Computed values

## HfSnS<sub>4</sub> (P-3m1)
r²SCAN+D3(BJ) results
remark: doubtful
reciprocal of the direction-averaged inverse hole effective mass: 2.611 mₑ

## Ta<sub>3</sub>NbSi<sub>2</sub> (Cmcm)
PET-OMAD-S (machine-learned potential) results
G<sub>Hill</sub>: 83.82 GPa
Young's modulus (Voigt–Reuss–Hill average): 218.1 GPa
Voigt-Reuss-Hill Poisson ratio ν<sub>VRH</sub>: 0.301
polycrystalline P-wave velocity: 4.939 km s⁻¹
speed of sound (shear waves, polycrystal): 2.635 km s⁻¹
Debye temperature Θ<sub>D</sub> from the average sound velocity: 348.8 K

## NbNi<sub>3</sub> (R-3m)
PBEsol results
density of states within about 0.4 eV of the Fermi energy: 0.844 states/eV per atom
energy relative to the P21/m phase: 40.36 meV/atom

## Sr<sub>6</sub>IrO (P-31m)
LDA results
density of states within about 0.2 eV of the Fermi energy: 0.664 states/eV per atom

## Li<sub>2</sub>SiTeO<sub>6</sub> (R3)
PBEsol results
reciprocal of the direction-averaged inverse hole effective mass: 3.091 mₑ
G<sub>Hill</sub>: 42.12 GPa
Young's modulus (Voigt–Reuss–Hill average): 109.7 GPa
single-crystal elastic constant C11: 298.8 GPa
single-crystal elastic constant C12: 108.7 GPa

## PtNb2Te6 (C2/m)
r²SCAN results
density of states within about 0.2 eV of the Fermi energy: 0.492 states/eV per atom

## Cd<sub>2</sub>TaN<sub>3</sub> (C2/m), uniaxial [100] strain of +1.6%
r²SCAN results
remark: doubtful
electron effective mass m*: 0.30 mₑ

## Cd3Hg5Se4Te4 (R3m)
Stillinger-Weber (force field) results
G<sub>Hill</sub>: 18.74 GPa
Young's modulus (Voigt–Reuss–Hill average): 49.59 GPa
single-crystal elastic constant C11: 74.04 GPa
single-crystal elastic constant C12: 34.43 GPa
single-crystal elastic constant C13: 31.68 GPa
single-crystal elastic constant C33: 76.83 GPa

## SiSn (P-3m1)
PET-OMAD-S (machine-learned potential) results
volume: 26.9 Å³ per atom

## V<sub>2</sub>Co<sub>4</sub>PtGeSi<sub>4</sub> (I4mm)
r²SCAN results
theoretical electronic band gap: 0.00 eV

## Cd<sub>2</sub>Zn<sub>4</sub>S<sub>5</sub>Se (P3m1)
WC results
theoretical electronic band gap: 0.69 eV

## InAl3N3Sb (Cm)
PBEsol results
volume: 15.7 Å³ per atom

## NaRhS<sub>2</sub> (R-3m)
rVV10 results
theoretical E<sub>g</sub>^dir: 1.046 eV

## Y<sub>2</sub>ScAlN<sub>4</sub> (Pmm2)
PET-OMat-S (machine-learned potential) results
volume: 12.5 Å³ per atom

## MnN (I4/mmm), -1% biaxial strain in the (100) plane
r²SCAN results
density of states within about 0.4 eV of the Fermi energy: 0.299 states/eV per atom
largest local magnetic moment (spin contribution): 3.398 Bohr magnetons
total energy per atom referenced to zero strain: 2.683 meV/atom
mean in-plane stress σ<sub>∥</sub> (positive = tensile): -4.943 GPa
expt.: unstrained MnN (theta-MnN, tetragonally distorted NaCl type, I4/mmm): ordered moment 3.3 μB (for Mn, 300 K, neutron powder diffraction)

## CHN5Te3 (Cc)
r²SCAN+D3(BJ) results
enthalpy of formation: 0.51 eV/atom

## YTiVIr2 (I-4m2)
PBEsol results
volume: 18.1 Å³ per atom

## Bi<sub>2</sub>Sb<sub>2</sub>STe<sub>5</sub> (P2/m)
HSE06+D3 results
theoretical E<sub>g</sub>^dir: 0.479 eV

## La<sub>4</sub>InGa<sub>3</sub>O<sub>12</sub> (P-1)
r²SCAN+rVV10 results
enthalpy of formation: -2.98 eV/atom

## V<sub>2</sub>PtNi<sub>3</sub> (P4/mmm)
HSE06 results
density of states within about 0.2 eV of the Fermi energy: 0.704 states/eV per atom
G<sub>Hill</sub>: 77.27 GPa
Young's modulus (Voigt–Reuss–Hill average): 208.9 GPa
single-crystal elastic constant C11: 426.4 GPa
single-crystal elastic constant C12: 127.6 GPa
single-crystal elastic constant C13: 170.1 GPa

## NaGaTe2 (R-3m), fixed NaScTe2 cell
r²SCAN results
average electron speed at the Fermi level: 2.900 10⁵ m/s

## C<sub>2</sub>N<sub>4</sub>O<sub>4</sub>Te<sub>3</sub> (C2/c), uniaxial [010] strain of -1.2%
rVV10 results
total energy per atom referenced to zero strain: 0.487 meV/atom
σ<sub>uniaxial</sub> (tensile > 0): -0.733 GPa

## Ba<sub>3</sub>SrGe<sub>2</sub>O<sub>8</sub> (Amm2), [100], [010] shear strain component = +4.5%
HSE06 results
mean nearest-neighbour (NN) spacing: 2.124 Å
minimum first-shell distance around O: 1.856 Å
longest O bond length in the first coordination shell: 2.023 Å

## Rb2ZrClBr5 (I4mm)
r²SCAN results
remark: doubtful
reciprocal of the direction-averaged inverse hole effective mass: 1.167 mₑ

## Ga<sub>2</sub>BPAs<sub>2</sub> (Imm2)
PBEsol results
enthalpy of formation: -0.15 eV/atom

## Sc4PdNi3 (R-3m), -3% biaxial strain in the (0001) plane
SCAN results
theoretical electronic band gap: 0.00 eV

## K2SnBr6 (I4/m), on the lattice of K2GeBr6
LAK results
remark: doubtful
reciprocal of the direction-averaged inverse hole effective mass: 1.439 mₑ

## delafossite InAgO<sub>2</sub>, [1-100], [11-20] shear strain component = +3.38%
LDA results
theoretical electronic band gap: 0.21 eV
expt.: unstrained InAgO2 (α, delafossite, R-3m): band gap 1.92 eV

## Ge<sub>3</sub>Sn<sub>8</sub>C (P3m1), biaxially strained by -3% in the (0001) plane
HSE06 results
density of states within about 0.4 eV of the Fermi energy: 0.120 states/eV per atom

## YFe<sub>2</sub> (Fd-3m)
PBEsol+DMFT results
largest persistent d-electron local moment in the paramagnet: 1.141 Bohr magnetons
max. instantaneous d moment: 2.089 Bohr magnetons
quasiparticle mass enhancement: 2.527

## BaCaSn<sub>2</sub>O<sub>6</sub> (P4/mmm)
AM05 results
enthalpy of formation: -2.21 eV/atom

## Nb<sub>5</sub>Pb (Cmmm), biaxially strained by -1% in the (010) plane
r²SCAN+SOC results
density of states within about 0.2 eV of the Fermi energy: 0.767 states/eV per atom